Simulation summary

B3 aluminum arsenide, -1.2% uniaxial strain along [110]
functional: PET-OMAD-S (machine-learned potential)
volume: 23 Å³ per atom
expt.: unstrained AlAs (F-43m): volume = 22.67 Å³/atom (diffraction)

3R-InCuO₂
functional: PBE
volume: 14 Å³ per atom
expt.: volume = 13.60 Å³/atom (diffraction)

vacancy-ordered double perovskite cesium tellurium iodide, +1.6% biaxial strain in the (001) plane
functional: PBEsol
volume: 44 Å³ per atom

CdHgZnTe3 in P3m1
functional: LDA
volume: 31 Å³ per atom

LuAuGe in P63mc
functional: PBEsol
volume: 19 Å³ per atom
expt.: volume = 19.68 Å³/atom (diffraction)

tetragonal Na₂HgO₂ in I4/mmm
functional: r2SCAN
volume: 15 Å³ per atom
expt.: volume = 15.58 Å³/atom (diffraction)

2H graphite (carbon), +1.5% biaxial strain in the (0001) plane
functional: LDA
volume: 9 Å³ per atom
expt.: unstrained C (P63/mmc): volume = 8.82 Å³/atom (diffraction)

tetragonal ScAlN₂ in P4/mmm, -1.5% uniaxial strain along [110]
functional: PBE
volume: 10 Å³ per atom

In2AlP3 in I-4m2
functional: GFN1-xTB (tight binding)
volume: 25 Å³ per atom

cubic boron nitride, -2% biaxial strain in the (001) plane
functional: PBEsol
volume: 6 Å³ per atom
expt.: unstrained BN (F-43m): volume = 5.91 Å³/atom (diffraction)

K2IF in P4/mmm
functional: PET-OMAD-S (machine-learned potential)
volume: 34 Å³ per atom

tetragonal RuGe₂ in I4/mmm
functional: PBEsol
volume: 15 Å³ per atom